{"formula": "GeS", "sg": "R3m, no. 160", "case": "(0001) plane strained biaxially by -1.5%", "xc": "DFT (LDA)", "energy relative to the unstrained cell [meV/atom]": 3.445, "mean in-plane stress, positive in tension [GPa]": -1.913}
{"formula": "NbTiN2", "sg": "P3m1", "xc": "PET-OMat-S (machine-learned potential)", "lowest optical phonon at the zone centre (negative if imaginary) [cm⁻¹]": 124.9}
{"formula": "SiO2", "sg": "I4_1/amd, no. 141", "xc": "MACE-MPA-0 (machine-learned potential)", "energy relative to the C2 structure [meV/atom]": 226.2}
{"formula": "ordered AlP0.5As0.5", "sg": "P-4m2, no. 115", "xc": "DFT (LDA)", "bulk modulus [GPa]": 81}
{"formula": "lanthanum scandium oxide (LaScO3)", "sg": "C2/m, no. 12", "xc": "MACE-MPA-0 (machine-learned potential)", "lowest optical phonon at the zone centre (negative if imaginary) [cm⁻¹]": -148.2}
{"formula": "L12 Au3Ag", "sg": "Pm-3m", "xc": "DFT (r2SCAN)", "remark": "doubtful", "density of states within about 0.2 eV of the Fermi level [states/eV per atom]": 0.260, "mean Fermi velocity [10⁵ m/s]": 10.71}
{"formula": "Ca2TiBiO6", "sg": "Fm-3m", "case": "on the lattice of Sr2TiBiO6", "xc": "DFT (LDA)", "density of states within about 0.2 eV of the Fermi level [states/eV per atom]": 0.194}
{"formula": "tantalum titanium silicide (TaTiSi2)", "sg": "Cmmm, no. 65", "case": "(001) plane strained biaxially by -3%", "xc": "DFT (PBE)", "density of states within about 0.2 eV of the Fermi level [states/eV per atom]": 0.537, "energy relative to the unstrained cell [meV/atom]": 17.66, "mean in-plane stress, positive in tension [GPa]": -6.076}
{"formula": "copper gallium oxide (CuGaO2)", "sg": "R3m, no. 160", "xc": "MS2", "density of states within about 0.2 eV of the Fermi level [states/eV per atom]": 0.353, "mean Fermi velocity [10⁵ m/s]": 1.872}
{"formula": "TiF2Br2", "sg": "Cmmm", "case": "-0.8% biaxial strain in the (010) plane", "xc": "optB88-vdW", "volume [Å³ per atom]": 24.0}
{"formula": "ordered Mg0.4Cd0.2Zn0.4S", "sg": "Imm2, no. 44", "xc": "DFT (PBEsol)", "lowest optical phonon at the zone centre (negative if imaginary) [cm⁻¹]": 48.91, "mean electronic relative permittivity": 5.259, "long-wavelength refractive index (mean over directions)": 2.293}
{"formula": "MgZn3Se4", "sg": "P3m1", "case": "+4.5% biaxial strain in the (0001) plane, other dimensions held", "xc": "DFT (PBE)", "calculated band gap [eV]": 0.99}
{"formula": "Ba3V2O7", "sg": "I4/mmm", "xc": "PBE+U", "largest spin moment on one atom [μB]": 0.990}
{"formula": "Ag5NiSn2", "sg": "Pmm2", "case": "-2% uniaxial strain along [100]", "xc": "DFT (LDA)", "volume [Å³ per atom]": 16.6}
{"formula": "ordered Ge0.4375Si0.5625", "sg": "Pm, no. 6", "case": "(010) plane strained biaxially by -1.2%", "xc": "PET-OMat-S (machine-learned potential)", "volume [Å³ per atom]": 21.3}
{"formula": "CdBiO2Cl", "sg": "P2_1/m, no. 11", "case": "[001] axis strained uniaxially by -0.5%", "xc": "PBE+D3(BJ)", "electron effective mass [electron masses]": 0.67}
{"formula": "MoCSi", "sg": "I4mm", "case": "+3% biaxial strain in the (001) plane, other dimensions held", "xc": "DFT (r2SCAN)", "mean distance to the nearest neighbour [Å]": 2.044, "shortest distance from Mo to its first shell of neighbours [Å]": 2.173, "longest distance from Mo to its first shell of neighbours [Å]": 2.173}
{"formula": "Pb3SSe2", "sg": "C2/m", "xc": "DFT (r2SCAN)", "volume [Å³ per atom]": 28.5}
{"formula": "chalcopyrite AgGaSe2", "sg": "I-42d", "xc": "WC", "calculated band gap [eV]": 0.23, "lab value": "band gap = 1.8 eV (powder, optical band gap)"}
{"formula": "TiTaN", "sg": "Cmmm", "xc": "MACE-MPA-0 (machine-learned potential)", "volume [Å³ per atom]": 13.0}
{"formula": "TiSe2", "sg": "P42/nmc", "case": "on the lattice of ZrSe2", "xc": "DFT (PBEsol)", "mean distance to the nearest neighbour [Å]": 2.610, "mean distance from the Ti site to its 8 nearest neighbours [Å]": 2.849}
{"formula": "ordered InP0.5Sb0.5", "sg": "R3m, no. 160", "case": "[1-100] axis strained uniaxially by -1.2%", "xc": "SevenNet-l3i5 (machine-learned potential)", "volume [Å³ per atom]": 31.4}
{"formula": "GeS2", "sg": "Ibam, no. 72", "case": "(001) plane strained biaxially by +2.4%", "xc": "rVV10", "hole mass (harmonic mean over directions) [m_e]": 1.900, "energy relative to the unstrained cell [meV/atom]": 2.349, "mean in-plane stress, positive in tension [GPa]": 0.558}
{"formula": "Ca4P2O", "sg": "I4/mmm", "xc": "DFT (PBEsol)", "bulk modulus [GPa]": 66}